First-principles data

crystal  space group  experiment  method  result
Ni2Pd8Ag  C2/m, monoclinic  -  DFT-r2SCAN  average partial charge on nickel by Bader partitioning 0.41 e; average partial charge on palladium by Bader partitioning -0.12 e; average partial charge on silver by Bader partitioning 0.13 e
CsHgInF6  Imma, orthorhombic  -  DFT-r2SCAN  per-atom electron population of the occupied In(5p) states 0.5; centre of gravity of the occupied In 5p states with respect to the top of the valence band -3.71 eV; per-atom electron population of the occupied F(2p) states 5.6; centre of gravity of the occupied F 2p states with respect to the top of the valence band -2.56 eV
CaCoFeF6  P42nm, tetragonal  -  r²SCAN+U  average spin moment per Co atom including induced moments 3 Bohr magnetons; average spin moment per Fe atom including induced moments 4 Bohr magnetons
LaMn2AsN2  P21/m  -  DFT-r2SCAN  main component V_zz of the EFG tensor at La 12.2 ×10²¹ V/m²; quadrupole asymmetry parameter for lanthanum 0.90; size of the La NMR quadrupolar coupling C_Q 60.6 MHz; highest pure quadrupole resonance frequency of lanthanum 11.8 MHz; main component V_zz of the EFG tensor at Mn -4.35 ×10²¹ V/m²; quadrupole asymmetry parameter for manganese 0.98
Na4UZr3Te8  R-3m, rhombohedral  -  r²SCAN+rVV10  V/N 29 Å³/atom
CsNa2CrH6  Pnnm, orthorhombic  -  DFT-r2SCAN  V/N 14 Å³/atom
Sr2RhPt3Bi4  P-4m2, tetragonal  -  r²SCAN+rVV10  Pt–Bi nearest-neighbor distance 2.69 Å; Rh–Bi nearest-neighbor distance 2.73 Å; Sr–Rh nearest-neighbor distance 3.51 Å
La6SiSb2Te3  C2/m, monoclinic  -  r²SCAN+rVV10  worst-axis resistivity scaling figure of merit ρ_0 × λ 31.6 ×10⁻¹⁶ Ω m²
yttrium hydroxide (Y(OH)3)  R-3, rhombohedral  Y(OH)3 (P63/m): volume 8.59 Å³/atom (diffraction)  DFT-r2SCAN  V/N 10 Å³/atom
PaCoAu  Cmcm, orthorhombic  -  DFT-r2SCAN  PDOS(E_F) of protactinium 6d orbitals per eV per atom of Pa 0.51; PDOS(E_F) of protactinium 5f orbitals per eV per atom of Pa 0.96; PDOS(E_F) of cobalt 3d orbitals per eV per atom of Co 0.30; PDOS(E_F) of gold 5d orbitals per eV per atom of Au 0.051
perovskite CeFeO3  -  -  r²SCAN+U  energy separation between the spin-up and spin-down valence band maxima 2.01 eV; opposite-spin CBM relative to the overall CBM 0.03 eV
CaNiGa  Pnma, orthorhombic  -  DFT-r2SCAN  V/N 18 Å³/atom
Li2CeTmSe4  P2/m, monoclinic  -  DFT-r2SCAN  effective DOS N_v (T = 300 K) 1.4e+21 per cm³; energy separation to the next valence band of the same spin 1.37 eV; energy separation between the spin-up and spin-down valence-band maxima 1.40 eV
BaInSb  Pnma, orthorhombic  -  r²SCAN+rVV10  shear elastic modulus 18.4 GPa; Young modulus 46.4 GPa; Poisson coefficient 0.26; density 5.73 g/cm3; bulk modulus −V(∂P/∂V) 32.3 GPa; elastic anisotropy index Aᵁ 0.31
Ba6BiSe2I3  C2/m, monoclinic  -  r²SCAN+rVV10  PDOS(E_F) of barium 5d orbitals per eV per atom of Ba 0.66; PDOS(E_F) of bismuth 6s orbitals per eV per atom of Bi 0.001; PDOS(E_F) of bismuth 6p orbitals per eV per atom of Bi 0.063; PDOS(E_F) of selenium 4p orbitals per eV per atom of Se 0.026; PDOS(E_F) of iodine 5p orbitals per eV per atom of I 0.031
HfRuZn4  F-43m, cubic  -  DFT-r2SCAN  V/N 14 Å³/atom